Computed values

According to DFT-PBEsol, HfNiSi₄ in R-3m has an average volume per atom of 15 Å^3/atom.
According to DFT-PBEsol, IrRhZnGa in F-43m (-3% biaxial strain in the (110) plane) has an average volume per atom of 13 Å^3/atom.
According to r²SCAN+rVV10, Sc3NiAu2 in P4/mmm has an average volume per atom of 18 Å^3/atom.
According to DFT-HSE06, Al₄CO₄ in Cmc2₁ has an average volume per atom of 12 Å^3/atom. Experimentally, Al4CO4 (Cmc21) has a volume of 12.46 Å³/atom (diffraction).
According to DFT-r2SCAN, LuPd2Au in C2/m has an average volume per atom of 17 Å^3/atom.
According to DFT-r2SCAN, V5Pb in Cmmm has an average volume per atom of 15 Å^3/atom.
According to r²SCAN+rVV10, Ta₂O₅ in Pmmn has an average volume per atom of 14 Å^3/atom. As measured, Ta2O5 (Pmmm) has a volume of 12.73 Å³/atom (diffraction).
At the MACE-MPA-0 (machine-learned potential) level, GaBP₂ in R3m shows an average volume per atom of 16 Å^3/atom.
According to DFT-PBEsol, AgCd₂InS₄ in I-42m has an average volume per atom of 24 Å^3/atom.
At the HSE06+D3 level, MoWS₆ in P4cc shows an average volume per atom of 24 Å^3/atom.
According to DFT-PBEsol, LiCuGa₂Se₂S₂ in C2 has an average volume per atom of 20 Å^3/atom.
At the DFT (LDA) level, MgPb₂Se₃ in P-3m1 shows an average volume per atom of 25 Å^3/atom.
According to HISS+SOC, CdPb5S2Se4 in P1 has an average volume per atom of 28 Å^3/atom.
According to DFT-HSE06, LaScCS in R3m has an average volume per atom of 19 Å^3/atom.
According to DFT-PBEsol, Ag₂GeO₃ in Cc has an average volume per atom of 15 Å^3/atom.
At the r²SCAN+rVV10 level, MoTe₂ in P-6m2 shows an average volume per atom of 28 Å^3/atom. Experiment gives MoTe2 (P63/mmc) a volume of 24.96 Å³/atom (diffraction).